Computed values

## ordered Hf₀.₅Ti₀.₅N in P6̄m2, No. 187
DFT-LDA results
average DOS within approximately ±0.2 eV of the Fermi level: 0.265 states/eV per atom

## Ga₂BP₃ in P3m1, No. 156
GW (G0W0@PBE) results
calculated lowest direct bandgap: 1.650 eV

## Al2PSb in P-4m2
DFT (PBEsol) results
elastic modulus C33: 100.2 GPa
elastic modulus C44: 45.11 GPa
VRH Poisson's ratio: 0.274
empirically predicted hardness HV: 5.434 GPa
longitudinal wave velocity of the polycrystalline aggregate: 5.734 km s⁻¹
transverse elastic wave velocity in the polycrystal: 3.202 km s⁻¹

## NaNCO in R3m, No. 160, +1.5% biaxial strain parallel to (0001)
DFT (PBEsol) results
remark: without LO-TO splitting
highest phonon wavenumber at q = 0 (without LO–TO splitting): 2260 cm⁻¹

## ordered Mg₀.₂₅Zn₀.₇₅O in P4̄3m, No. 215
DFT (PBEsol) results
lattice constant a: 4.553 Å
D_calc: 5.003 g/cm3
mean nearest-neighbor separation: 1.968 Å

## Nb₂TiCN₂ in P6̄m2, No. 187
r2SCAN meta-GGA results
average DOS within approximately ±0.2 eV of the Fermi level: 0.672 states/eV per atom

## CuAl in R3̄m, No. 166
EAM (force field) results
remark: doubtful: it relaxed to a cell whose proportions differ from the given one's by over 8%
cell volume per atom: 14.4 Å³ per atom
observed: CuAl (C2/m): volume 14.03 Å³/atom (diffraction)

## zincblende boron phosphide
PBE+D3(BJ) results
hole conductivity effective mass (directional harmonic mean): 0.285 m₀

## rocksalt calcium telluride in Fm3̄m, No. 225
DFT (PBEsol) results
D_calc: 4.472 g/cm3
mean nearest-neighbor separation: 3.146 Å
lattice constant a: 6.292 Å
mean distance between the tellurium site and the 6 closest atoms: 3.146 Å
observed: density 4.33 g/cm³ (B1), a = 6.34 Å (rock-salt, 298 K)

## NbIn3 in Fm-3m
DFT (PBE) results
average DOS within approximately ±0.4 eV of the Fermi level: 1.317 states/eV per atom

## Li₂K₂TeS in Imma, No. 74
DFT-LDA results
electron effective mass: 0.28 m₀

## WC-type niobium nitride, +2% uniaxial deformation along [112̄0], cell otherwise fixed
DFT-LDA results
average DOS within approximately ±0.2 eV of the Fermi level: 0.124 states/eV per atom
orientationally averaged unscreened plasma frequency: 1.796 eV
product of resistivity and electron mean free path, averaged over directions: 51.78 10⁻¹⁶ Ω m²
strain energy: 7.805 meV atom⁻¹
longitudinal stress in uniaxial tension (+) or compression (−): 11.90 GPa
observed: NbN (Fm-3m): plasma energy 7.17 eV (film, 295 K, Drude-Lorentz fit to published optical spectra)

## PtRhMo₂ in P4mm, No. 99, in the Ru₂RhPt lattice
DFT (PBEsol) results
average DOS within approximately ±0.2 eV of the Fermi level: 0.573 states/eV per atom
mean Fermi velocity ⟨vF⟩: 5.337 10⁵ m/s
orientationally averaged unscreened plasma frequency: 6.240 eV
Drude plasma frequency for light polarized in the basal plane: 6.926 eV
c-axis Drude plasma frequency: 4.569 eV
product of resistivity and electron mean free path, averaged over directions: 8.489 10⁻¹⁶ Ω m²

## α-Pd₃Nb
r2SCAN meta-GGA results
resistivity–mean free path product in the basal plane: 11.68 10⁻¹⁶ Ω m²
c-axis resistivity–mean free path product: 19.25 10⁻¹⁶ Ω m²

## L21 SnNi₂Ti, under an applied pressure of 8 GPa
DFT (PBEsol) results
elastic modulus C44: 94.99 GPa
VRH Poisson's ratio: 0.389

## ordered Mg₀.₅Cd₀.₅S in P3m1, No. 156, under uniaxial strain of -1.5% in the [0001] direction
PET-OMAD-S+D3(BJ) (machine-learned potential) results
cell volume per atom: 22.8 Å³ per atom